crystal & space group & system & theory & remark & result & experimental value \\
\hline
cubic caesium lead chloride & Pm$\bar{3}$m & - & PBE & - & average volume per atom 37.6 Å^3/atom & volume 35.22 Å³/atom (diffraction) \\
rhombohedral NiAu & R$\bar{3}$m & - & PBE & - & cell length a 2.810 Å; lattice parameter c 12.87 Å; volumetric mass density 14.48 g cm⁻³; mean nearest-neighbour distance 2.689 Å; shortest Ni–X distance (X in the first shell) 2.689 Å; first-shell Ni bond distance (max.) 2.810 Å & - \\
AgInSe2 & I4/mcm & - & SCAN & doubtful: it includes the strain energy of another functional's geometry & E$_{form}$ -0.27 eV atom⁻¹ & AgInSe2 (I-42d): formation enthalpy -241.8 kJ/mol, or -0.6265 eV/atom \\
γ-TiAl & P4/mmm & - & MACE-MPA-0 (machine-learned potential) & - & lowest zone-center optical phonon frequency (negative if imaginary) 227.3 cm⁻¹ & - \\
Mo2S3Se & P3m1 & -2% uniaxial strain along [0001] & PET-MAD-S 1.6+D3(BJ) (machine-learned potential) & - & average volume per atom 18.1 Å^3/atom & - \\
rhombohedral NbMo & R$\bar{3}$m & - & WC & - & E$_{form}$ 0.26 eV atom⁻¹ & - \\
cubic rubidium hexaiodostannate(IV) & Fm$\bar{3}$m & +1.2% biaxial strain in the (001) plane & PBE & - & volumetric mass density 4.128 g cm⁻³; mean nearest-neighbour distance 3.191 Å; shortest I–X distance (X in the first shell) 2.897 Å; first-shell I bond distance (max.) 2.909 Å; strain perpendicular to the (001) plane -1.483 % & - \\
trigonal elemental selenium & - & -2.25% uniaxial strain along [11-20] & rev-vdW-DF2 & doubtful: it relaxed to a cell whose proportions differ from the given one's by over 8% & average volume per atom 24.9 Å^3/atom & unstrained Se (P3221): volume 27.10 Å³/atom (diffraction) \\
tetragonal In$_{2}$CdF$_{4}$ & I4/mmm & - & r2SCAN & - & calculated energy band gap 2.70 eV & - \\
monoclinic Sb$_{4}$GaVO$_{10}$ & Cm & - & PBE & - & cell length a 5.424 Å; b lattice parameter 16.41 Å; lattice parameter c 5.555 Å; volumetric mass density 5.157 g cm⁻³; mean nearest-neighbour distance 1.900 Å; angle between the a and c axes of the conventional cell 90.03 deg & - \\
hexagonal NaLiBa$_{6}$N$_{2}$ & P$\bar{6}$m2 & +3% biaxial strain in the (0001) plane, other dimensions held & PW91 & - & mean density of states in a window of roughly ±0.2 eV centred on E$_{F}$ 0.755 states/eV per atom & - \\
Ag2TiWS6 & R3 & - & rev-vdW-DF2 & - & calculated lowest direct bandgap 0.638 eV & - \\